DFT results

CHfNTa (P4/mmm) was studied in PBEsol, where its D(E) averaged from about 0.2 eV below to about 0.2 eV above EF equals 0.313 states/eV per atom, its Fermi-surface average of vF equals 9.088 10⁵ m/s, its GH equals 201.6 GPa, its isotropic Young's modulus in the Voigt–Reuss–Hill (VRH) scheme equals 498.4 GPa, its C11 equals 586.1 GPa and its C12 equals 257.5 GPa.
Within r2SCAN, CaCu5 (P6/mmm) is found to have a volume per atom of 14.7 A^3/atom.
Within rSCAN, NaCl-type BaTe (-0.75% uniaxial strain along [110]) is found to have a harmonic average of the effective mass of holes over crystal directions of 0.407 m0, a strain energy of 0.307 meV atom⁻¹ and a uniaxial stress σ (positive in tension) of -0.281 GPa.
Within PET-OMAD-S (machine-learned potential), BInPSb (P3m1) is found to have a lowest zone-center optical phonon frequency (negative if imaginary) of 69.74 1/cm, a directionally averaged lattice thermal conductivity κL at 300 K of 24.82 W/m-K, a lattice contribution to the thermal conductivity normal to the c axis at 300 K of 28.34 W/m-K, a phonon thermal conductivity along the c-axis at 300 K of 17.77 W/m-K and an orientation-averaged phonon thermal conductivity at 300 K for isotopically pure material of 25.28 W/m-K.
C2K2Pd (P-3m1) (+1.5% uniaxial strain along [0001]) was studied in PBEsol, where its lowest zone-center optical phonon frequency (negative if imaginary) equals 53.21 1/cm.
Within PET-MAD-S 1.6 (machine-learned potential), K2PtBr4 (P4/mmm) (+1% biaxial strain in the (001) plane) is found to have a strain energy of 0.733 meV atom⁻¹ and a mean in-plane normal stress in the tension-positive convention of 0.318 GPa.
Within PET-OMat-S (machine-learned potential), C54-Si2Ti (-0.75% uniaxial strain along [010]) is found to have a volume per atom of 14.1 A^3/atom. As measured, unstrained Si2Ti (Fddd) has a volume of 14.14 Å³/atom (diffraction).
Within PBEsol, GeLi2N2 (I4/mmm) (remark: without LO-TO splitting) is found to have a highest phonon wavenumber at q = 0 (without LO–TO splitting) of 952 1/cm.